Hg3Te3SO12 (P-1): theory against experiment

Volume. Experiment gives 15.48 Å³/atom (291 K, diffraction). Calculations give 15.47 Å³/atom with r2SCAN+rVV10.